Calculated properties

PET-OMat-S (machine-learned potential) run on NiAl (nickel monoaluminide) (R-3m, No. 166) finished: average volume per atom = 12.0 Å3/atom [experiment: NiAl (Pm-3m): volume = 11.96 Å³/atom (diffraction)]
PET-OMAD-S (machine-learned potential) run on PdAuPb4 (I422, No. 97) finished: average volume per atom = 24.2 Å3/atom
SevenNet-0 (machine-learned potential) run on TiAlO3 (R3c, No. 161) finished: average volume per atom = 9.8 Å3/atom
Stillinger-Weber (force field) run on CdHgSSe (R3m) finished: average volume per atom = 26.4 Å3/atom
DFT-PBE run on NbW (Cmme) finished: average volume per atom = 17.0 Å3/atom
PET-OMat-S (machine-learned potential) run on Si (C2/m) finished: average volume per atom = 21.2 Å3/atom [experiment: Si (Fd-3m): volume = 20.02 Å³/atom (298 K, diffraction)]
PET-OMat-S+D3(BJ) (machine-learned potential) run on InAlS3 (Cm, No. 8) finished: average volume per atom = 20.5 Å3/atom
MACE-MPA-0+D3(BJ) (machine-learned potential) run on BiSbSeTe2 (C2/m, No. 12) finished: average volume per atom = 31.1 Å3/atom
DFT-PBEsol run on La3Pb7 (Cmmm, No. 65) finished: average volume per atom = 29.5 Å3/atom
rVV10 run on MnFeCl4 (C2/m) finished: average volume per atom = 22.1 Å3/atom
DFT-PBEsol run on GaAlNP (P3m1, No. 156) finished: average volume per atom = 15.2 Å3/atom
rigid-ion Morse (force field) run on ordered Zr0.5Ti0.5O2 (C2/m, No. 12) finished: average volume per atom = 13.0 Å3/atom
PET-OMat-S (machine-learned potential) run on CrF2 (P21/c) finished: average volume per atom = 13.8 Å3/atom [experiment: volume = 12.96 Å³/atom (diffraction)]
DFT-r2SCAN run on delafossite copper indium oxide (R-3m, No. 166) finished: average volume per atom = 13.7 Å3/atom [experiment: volume = 13.60 Å³/atom (diffraction)]
DFT-PBEsol run on AgHF2 (silver hydrogen difluoride) (R-3m, No. 166) finished: average volume per atom = 13.9 Å3/atom
r2SCAN+rVV10 run on LaSiGeNbO8 (I-4m2, No. 119) finished: average volume per atom = 12.3 Å3/atom
MACE-MPA-0 (machine-learned potential) run on ZrPtSi2 (Pmn2_1, No. 31) finished: average volume per atom = 15.7 Å3/atom
DFT-PBEsol run on ordered Zr0.5Ti0.5Re2 (P6_3mc, No. 186) finished: average volume per atom = 16.5 Å3/atom
DFT-r2SCAN run on In3PAsSb (Cm, No. 8) finished: average volume per atom = 29.6 Å3/atom
PET-OMAD-S+D3(BJ) (machine-learned potential) run on SnSSe (P2_1/m, No. 11) (remark: doubtful: it relaxed to a cell whose proportions differ from the given one's by over 8%) finished: average volume per atom = 22.3 Å3/atom
DFT-PBEsol run on Si2CGe (R3m, No. 160) finished: average volume per atom = 14.8 Å3/atom
DFT-PBEsol run on Li8H6O6BrCl (Pm, No. 6) finished: average volume per atom = 11.4 Å3/atom
DFT-PBE run on Ge2BiSbTe5 (Cm, No. 8) finished: average volume per atom = 33.1 Å3/atom
Stillinger-Weber (force field) run on CdZn4S4Se (Cm, No. 8) finished: average volume per atom = 21.4 Å3/atom